Calculated properties

With DFT (r2SCAN), we obtain for MgRh2Al (P4/mmm) a resistivity ρ at 300 K of 3 μΩ cm.
With DFT (PBEsol), we obtain for TiCuSn (P63mc) a temperature coefficient of the phonon-limited resistivity at 300 K of 0.37 % per K.
With r²SCAN+rVV10, we obtain for cubic SnTe(100) surface a surface formation energy of 0.3 J m⁻².
With r²SCAN+rVV10, we obtain for Y2TeI (R-3m) a ρ_calc of 5.93 g/cm³, a formation energy ΔEcp relative to the most competing phases of 252 meV atom⁻¹, a cohesion energy of 4.27 eV per atom and an electronic density of states at the Fermi level N(EF) of 0.55 per eV per atom.
With r²SCAN+D3, we obtain for Cl (Cmce) a ΔEf of -0.2 eV per atom.
With r²SCAN, for the best-conducting or the mean polarisation, we obtain for cubic double perovskite Ba2YIrO6 a lowest plasmon energy (best-conducting or mean polarization) of 0.98 eV.
With G0W0 from r²SCAN (with r²SCAN's spin-orbit coupling added), we obtain for BeHI (P21/c) a minimum vertical band gap from one-shot GW with spin-orbit coupling of 6.33 eV and a calculated difference between the direct and fundamental band gaps (G0W0+SOC) of 0.00 eV.
Calculations on Bi2In2Te3Se2 (R-3m) with HSE06 with spin-orbit coupling yield a HSE06+SOC band gap of 0.10 eV, an E_inv (HSE06, negative for inverted bands) of 0.10 eV and a topological bandgap Eg,topo (HSE06) of 0.00 eV.
Calculations on TlZnGaSe4 (I-4) with DFT (r2SCAN) yield a hole effective mass in the heaviest direction of 0.73 m₀, an energy separation between the highest and second-highest valence bands at the VBM k-point of 0.00 eV, a closest approach in energy of the next band to the lowest conduction band in the vicinity of the CBM of 1.69 eV and a closest approach in energy of the top valence band to the next lower band around the VBM of 0.00 eV.
With DFT (r2SCAN), we obtain for CsTaWO6 (Cm) (remark: without LO-TO splitting) a highest phonon wavenumber at q = 0 (without LO–TO splitting) of 976 1/cm.
Calculations on In2SbTe (R-3m) with DFT (r2SCAN) yield a net magnetic moment μ of 0.0 μB per atom.
With r²SCAN+rVV10, we obtain for BaMgSnS4 (I222) a ΔEf of -1.4 eV per atom.
With hybrid DFT (HSE06), we obtain for Ge2SeBr2 (Cm) a calculated minimum direct energy gap of 1.66 eV.
Calculations on ZnIn2Se4 (I-4) (temperature: 300, bands: hse06, carriers: holes, doping: 19) with derived from HSE06 and from r²SCAN's bands fitted to HSE06's (with spin-orbit coupling) yield a calculated electronic band gap Eg with SOC included of 1.82 eV. As measured, it has a band gap of 1.82 eV.
Calculations on Sr(SCN)2 (C2/c) with DFT (r2SCAN) (remark: without LO-TO splitting) yield a highest phonon wavenumber at q = 0 (without LO–TO splitting) of 2099 1/cm.
With DFT (r2SCAN), we obtain for InBi3 (Im-3m) a calculated energy gap of 0.0 eV.